formula & symmetry & measured & functional & remark & largest on-site spin moment [μB] \\
\hline
VNi$_{2}$AlO$_{6}$ & R3 & - & hybrid DFT (HSE06) & - & 1.682 \\
Rb2Na3CrO4 & Ibam & - & DFT (r2SCAN) & - & 2.740 \\
NaFeF$_{3}$ & Cmcm & NaFeF3 (Pnma): ordered moment = 4.242 μB (for Fe, powder neutron diffraction) & DFT (r2SCAN) & - & 3.690 \\
Ba$_{2}$TiRuO$_{6}$ & P4/mmm & - & rVV10 & doubtful & 0.433 \\